DFT results

FePd6Ag (space group P4/mmm)
functional: PET-OMat-S (machine-learned potential)
lowest zone-center optical phonon frequency (negative if imaginary): 97.83 cm^-1

GaAl2N3 (space group Cm), +1.5% biaxial strain in (010), no Poisson relaxation
functional: HSE06@PBE
calculated lowest direct bandgap: 4.455 eV
lab value: GaAl2N3 (alloy, P63mc): band gap = 4.87 eV (film, optical transmittance and reflectance)

In4Al2P3Sb3 (space group Cm), +3% biaxial strain in the (001) plane, other dimensions held
functional: GGA-PBEsol
calculated bandgap: 0.00 eV

SiO2 (space group C2), -0.75% biaxial strain in the (001) plane
functional: non-SCC DFTB (tight binding)
energy difference ΔE with respect to the unstrained lattice: 0.661 meV atom⁻¹
average in-plane stress (tensile positive): -0.884 GPa

CoPtCu6 (space group P-6m2)
functional: GGA-PBEsol
N(E) within ~0.2 eV of EF: 0.848 states/eV per atom
near-EF spin polarization: -59.68 %
maximum spin magnetic moment on a single atom: 1.447 μB

Ag2H2PCl (space group Amm2), at 3 gigapascals
functional: PBE+D3(BJ)
lattice constant a: 3.490 Å
cell parameter along the b axis: 4.122 Å
unit cell dimension c: 11.30 Å
mass per unit volume: 5.806 g/cc
avg. NN distance rNN: 1.929 Å
shortest Ag–X distance (X in the first shell): 2.067 Å

TiW2VSi4 (space group Pmm2)
functional: MS2
remark: doubtful: it includes the strain energy of another functional's geometry
formation enthalpy: -0.11 eV atom⁻¹

Cs2LiBiCl6 (space group P4/mmm)
functional: PBEsol+D3(BJ)
V/N: 29.5 Å³/atom

MgCdZn4O6 (space group P2/m), +0.8% biaxial strain in the (001) plane
functional: r²SCAN
V/N: 10.4 Å³/atom

ordered WS1.75Se0.25 (space group Pm), -2.4% biaxial strain parallel to (001)
functional: GFN1-xTB (tight binding)
energy difference ΔE with respect to the unstrained lattice: 15.22 meV atom⁻¹
average in-plane stress (tensile positive): -6.156 GPa

ordered Ga0.5Al0.5P (space group Pmc21), under +2.25% shear between [010] and [001]
functional: GGA-PBE
hole effective mass mh* harmonically averaged over directions: 0.336 m₀
energy difference ΔE with respect to the unstrained lattice: 1.300 meV atom⁻¹
shear stress τ: 0.887 GPa

TaVO5 (space group P21/m), at 8 gigapascals
functional: GGA-PBEsol
lattice constant a: 3.836 Å
cell parameter along the b axis: 3.662 Å
unit cell dimension c: 12.23 Å
mass per unit volume: 6.032 g/cc
avg. NN distance rNN: 1.790 Å
average V-site bond length (6 nearest neighbors): 1.889 Å

As2Se3, sheet, +0.8% biaxial strain in its plane
functional: PBE+D3
electron affinity χ: 3.77 eV

Cr3Fe3Sn2 (space group P-6m2)
functional: MACE-MPA-0 (machine-learned potential)
V/N: 14.1 Å³/atom

InGaSbAs (space group P3m1)
functional: DFT-LDA
mass per unit volume: 5.731 g/cc
avg. NN distance rNN: 2.581 Å
lattice constant a: 4.246 Å
unit cell dimension c: 7.076 Å
average Sb-site bond length (4 nearest neighbors): 2.688 Å

δ-MoN (space group P63mc), +2.4% biaxial strain in the (0001) plane, other dimensions held
functional: GGA-PBE
avg. NN distance rNN: 2.167 Å
shortest Mo–X distance (X in the first shell): 2.154 Å
longest Mo bond length in the first coordination shell: 2.263 Å